DFT results

crystal; symmetry; system; method; remark; highest zone-center phonon [cm⁻¹]; lab value
NaHSeO4; I-4; -; GGA-PBEsol; without LO-TO splitting; 845; -
CoPdAgIn; Pmmm; under +4.5% shear between [001] and [010]; HSE; without LO-TO splitting; 188; -
TiFeNiAl; F4̄3m; under biaxial strain of +1.5% in the (001) plane; GGA-PBEsol; without LO-TO splitting; 358; -
HfZn; P4/nmm; -; SOGGA; without LO-TO splitting; 185; -
CdSiP₂; I4̄2d; under uniaxial strain of +0.5% in the [100] direction; r²SCAN; without LO-TO splitting; 477; -
SrMgZnGa₂; I4̄m2; P = 1 GPa; HISS; without LO-TO splitting; 249; -
BaO; P6₃/mmc; -; PET-OMAD-S+D3(BJ) (machine-learned potential); without LO-TO splitting; 278; BaO (Fm-3m): highest zone-centre phonon = 146 cm⁻¹ (infrared TO mode)
Hg6Se5Te; P3m1; -; GGA-PBEsol; without LO-TO splitting; 174; -
HgMg₅S₄Te₂; R3; -; HSE; without LO-TO splitting; 349; -
HgAs2O6; P-31m; -; GGA-PBEsol; without LO-TO splitting; 704; -
SrRuTeO₆; P312; [0001] axis strained by -2.4%, remaining dimensions unchanged; r²SCAN; without LO-TO splitting; 683; -
Ta₂VCN₂; Pm; -; GGA-PBEsol; without LO-TO splitting; 747; -
L12 Ni₃Al; -; under biaxial strain of +0.8% in the (001) plane; r²SCAN; without LO-TO splitting; 344; -
AgAl₂Se₃I; Cm; -; MACE-MPA-0 (machine-learned potential); without LO-TO splitting; 364; -
CuAgIn2S4; I-4; -; HSE; without LO-TO splitting; 327; -
Sn₂S₃Se; Ima2; under biaxial strain of -2% in the (001) plane; GGA-PBEsol; without LO-TO splitting; 312; -